Computed values

Task: estimate the PET-MAD-S 1.6 (machine-learned potential) result for Al (initial structure: fcc).
Answer: bulk modulus K 83 GPa
Experiment gives Al (Fm-3m) a bulk modulus of 70 GPa (approximate).

Q: What does r2SCAN+rVV10 give for marcasite-type As$_2$Ru (space group #58)?
A: The V/N is 16.8 Å³ per atom.
Experimentally, As2Ru (Pnnm) has a volume of 16.61 Å³/atom (diffraction).

Task: estimate the HSE06@PBE result for monoclinic ordered Mg$_{0.5}$Cd$_{0.5}$Te$_{0.75}$Se$_{0.25}$ (space group #5) (-0.5% biaxial strain parallel to (001)).
Answer: computed E$_g$ 2.21 eV

Task: estimate the WC result for rhombohedral ordered K$_{0.5}$Li$_{0.5}$NbO$_3$ (space group #146).
Answer: V/N 15.3 Å³ per atom

Q: What does PBE give for tetragonal AlN$_2$Ti (space group #115)?
A: The V/N is 11.5 Å³ per atom.

Task: estimate the LDA result for MnPt (space group P4/mmm).
Answer: N(E) within ~0.4 eV of E$_F$ 0.641 states/eV per atom and maximum site-projected spin moment 3.350 Bohr magnetons
In experiments on MnPt (P4/mmm), the ordered moment is 4.3 μB (tetragonal, for Mn, 290 K).

Task: estimate the GLLB-SC result for GeSiO4 (space group C2) (-1% biaxial strain in the (001) plane).
Answer: computed lowest direct bandgap 7.689 eV

Task: estimate the PBE result for hexagonal CSi (space group #194) (remark: doubtful: it includes the strain energy of another functional's geometry).
Answer: heat of formation 0.54 eV atom⁻¹
As measured, CSi (F-43m) has a formation enthalpy of -73.1 kJ/mol (give or take 0.033, at 298 K).

Q: What does PBE give for cubic TiW (space group #221) (+1% biaxial strain parallel to (001))?
A: The V/N is 16.1 Å³ per atom.

Task: estimate the HSE06 result for a two-dimensional (2D) nanosheet of HfSSe.
Answer: computed E$_g$ 1.62 eV

Task: estimate the vdW-DF result for C49-Si$_2$Ti.
Answer: N(E) within ~0.2 eV of E$_F$ 0.284 states/eV per atom

Q: What does PBEsol give for tetragonal NiTi (space group #123)?
A: The V/N is 13.1 Å³ per atom.
In the lab, NiTi (P21/m) shows a volume of 13.68 Å³/atom (diffraction).

Q: What does vdW-DF-cx give for rhombohedral ordered AlP$_{0.2}$As$_{0.8}$ (space group #160) (+0.5% biaxial strain parallel to (0001))?
A: The CBM effective mass is 0.32 m_0.

Task: estimate the LDA result for ZrNbNi2 (space group Pm) (-2.4% uniaxial strain along [010]).
Answer: N(E) within ~0.2 eV of E$_F$ 1.110 states/eV per atom and mean Fermi velocity ⟨v$_F$⟩ 2.024 10⁵ m/s

Task: estimate the PBE result for MoCoB (space group Pnma).
Answer: heat of formation -0.45 eV atom⁻¹

Q: What does PBE give for trigonal ordered AlSb$_{0.5}$As$_{0.5}$ (space group #156)?
A: The bulk modulus K is 56 GPa.

Q: What does PBE give for Mo4GaTe8 (space group F-43m) (-1% biaxial strain in the (001) plane)?
A: The computed E$_g$ is 0.00 eV.

Q: What does PET-OMat-S (machine-learned potential) give for orthorhombic Co$_2$Ge (space group #62)?
A: The V/N is 11.6 Å³ per atom.

Task: estimate the PBE result for cubic Na$_3$SbSe$_4$ (-1.2% biaxial strain parallel to (001)) (remark: doubtful).
Answer: relative permittivity ε$_r$ (electronic contribution, averaged over directions) 6.145 and polarization-averaged long-wavelength refractive index 2.479

Q: What does PBEsol give for tetragonal AsLiSe$_2$ (space group #123)?
A: The bulk modulus K is 67 GPa.

Task: estimate the PBE result for rhombohedral ordered Ta$_{0.5}$Nb$_{0.5}$C (space group #166).
Answer: V/N 11.2 Å³ per atom

Task: estimate the PBEsol result for tetragonal AgGa$_2$LiS$_4$ (space group #121).
Answer: heat of formation -0.77 eV atom⁻¹

Q: What does PBE give for orthorhombic GaN$_3$Sc$_2$ (space group #71) (under an applied pressure of 20 GPa)?
A: The V/N is 10.1 Å³ per atom.

Task: estimate the PBE result for tetragonal BrGe$_2$PZr$_2$ (space group #99).
Answer: V/N 19.1 Å³ per atom

Q: What does EAM (force field) give for cubic Ta$_5$W$_3$ (space group #229) (remark: without LO-TO splitting)?
A: The top zone-centre optical mode is 194 cm-1.

Task: estimate the LDA result for tetragonal CoIn$_2$Ni (space group #123) (+1% biaxial strain parallel to (100)).
Answer: c-axis length 6.246 Å, density ρ 10.03 g cm⁻³, average nearest-neighbor distance 2.650 Å, minimum first-shell distance around Co 2.647 Å, longest Co bond length in the first coordination shell 2.647 Å and (100) out-of-plane strain -1.440 %

Q: What does PBE give for w-BN (space group P63mc) (at 2 GPa)?
A: The a is 2.548 Å, the c-axis length is 4.214 Å, the density ρ is 3.479 g cm⁻³, the average nearest-neighbor distance is 1.563 Å, the minimum first-shell distance around N is 1.563 Å and the longest N bond length in the first coordination shell is 1.578 Å.
When BN (w-BN, wurtzite-like, P63mc) at ambient pressure is measured, the density is 3.49 g/cm³. When BN (wurtzite, P63mc) at ambient pressure is measured, a = 2.55 Å (300 K).

Q: What does revPBE give for monoclinic CdGe$_3$Mg$_2$O$_6$ (space group #8)?
A: The directionally averaged hole effective mass (harmonic mean) is 1.836 m_0.

Q: What does r2SCAN give for monoclinic ordered In$_{0.75}$Ga$_{0.25}$P (space group #8) (+1% [001] uniaxial strain)?
A: The a is 15.20 Å, the unit-cell parameter b is 4.070 Å, the c-axis length is 7.150 Å, the density ρ is 4.574 g cm⁻³, the average nearest-neighbor distance is 2.466 Å and the minimum first-shell distance around In is 2.518 Å.

Q: What does r2SCAN give for cubic perovskite LaCrO3 (remark: not the ground state)?
A: The maximum site-projected spin moment is 2.714 Bohr magnetons.
Experiment gives LaCrO3 (Pnma) an ordered moment of 2.45 μB (for Cr, 4.2 K).

Task: estimate the PET-OMat-S (machine-learned potential) result for trigonal Se$_4$TaTi (space group #164) (remark: doubtful: it includes the strain energy of another functional's geometry).
Answer: heat of formation -0.88 eV atom⁻¹

Q: What does PBE give for rhombohedral Co$_4$Ni$_2$Rh (space group #160) (+3% biaxial strain parallel to (0001))?
A: The a is 2.625 Å, the c-axis length is 42.39 Å, the density ρ is 8.983 g cm⁻³, the average nearest-neighbor distance is 2.497 Å, the minimum first-shell distance around Rh is 2.614 Å and the longest Rh bond length in the first coordination shell is 2.629 Å.